DFT results

Within CHGNet 0.3.0 (machine-learned potential), breithauptite (NiSb) is found to have an average volume per atom of 18 Å³/atom. In experiments on it, the volume is 17.22 Å³/atom (diffraction).
Within LAK, v_{N}^{×} (site 6 of 16) in Si2GeN4 (space group No. 1) (28-atom simulation cell) is found to have a M_tot per cell of 1 Bohr magnetons and a largest single-site spin moment (m_max) of 0.252 Bohr magnetons.